- tetragonal MgHgS2 [P-4m2], (001) plane strained biaxially by +2%: PBEsol elastic constant C13 48.71 GPa, elastic constant C33 55.77 GPa, elastic constant C44 24.38 GPa, energy relative to the unstrained cell 2.617 meV/atom, mean in-plane stress, positive in tension 0.877 GPa, Poisson's ratio (Hill average) 0.361
- tetragonal TiRuNiAl [P4mm]: PBEsol elastic constant C13 124.4 GPa, elastic constant C33 348.5 GPa, elastic constant C44 89.94 GPa, Drude plasma energy (mean over directions) 3.615 eV, Drude plasma energy (in the basal plane) 4.284 eV, Drude plasma energy (along c) 1.582 eV
- tetragonal YTaO4 [I41/amd]: PBE elastic constant C13 80.65 GPa, elastic constant C33 238.8 GPa, elastic constant C44 25.37 GPa, Poisson's ratio (Hill average) 0.360, longitudinal speed of sound in a polycrystal 5.376 km/s, transverse speed of sound in a polycrystal 2.511 km/s
- tetragonal InAl2P2N [I-4m2]: PBEsol elastic constant C13 77.24 GPa, elastic constant C33 105.5 GPa, elastic constant C44 51.07 GPa, Poisson's ratio (Hill average) 0.304, Vickers hardness (empirical estimate) 6.653 GPa, longitudinal speed of sound in a polycrystal 6.383 km/s
- D022 TiAl3: PBEsol elastic constant C13 48.46 GPa, elastic constant C33 227.0 GPa, elastic constant C44 98.02 GPa, Poisson's ratio (Hill average) 0.176, longitudinal speed of sound in a polycrystal 8.261 km/s, transverse speed of sound in a polycrystal 5.179 km/s; vs observed: C13 45.5 GPa (tetragonal, single crystal), C33 217.5 GPa (tetragonal, single crystal), C44 92 GPa (tetragonal, single crystal), Poisson's ratio 0.196 (ultrasonic pulse echo)
- wurtzite ZnO [P63mc], at 6 GPa: PBEsol elastic constant C13 142.2 GPa, elastic constant C33 235.2 GPa, elastic constant C44 30.86 GPa, Poisson's ratio (Hill average) 0.407, longitudinal speed of sound in a polycrystal 6.066 km/s, transverse speed of sound in a polycrystal 2.399 km/s; vs observed: ZnO (P63mc) at ambient pressure: C13 105.1 GPa (single crystal), longitudinal speed of sound 6350 m/s, transverse speed of sound 2.86 km/s (298 K); ZnO (hexagonal, P63mc) at ambient pressure: C44 42.5 GPa (single crystal, 293 K); ZnO (wurtzite, P63mc) at ambient pressure: C33 209.5 GPa (298 K), Poisson's ratio 0.356 (Voigt average from measured single-crystal stiffnesses)
- hexagonal TaVC2 [P-6m2]: r²SCAN elastic constant C13 142.2 GPa, elastic constant C33 739.0 GPa, elastic constant C44 53.40 GPa, Drude plasma energy (mean over directions) 4.788 eV, Drude plasma energy (in the basal plane) 5.350 eV, Drude plasma energy (along c) 3.397 eV
- tetragonal CuAl3 [I4/mmm]: PBEsol elastic constant C13 57.31 GPa, elastic constant C33 186.3 GPa, elastic constant C44 26.75 GPa, Poisson's ratio (Hill average) 0.337, longitudinal speed of sound in a polycrystal 6.071 km/s, transverse speed of sound in a polycrystal 3.011 km/s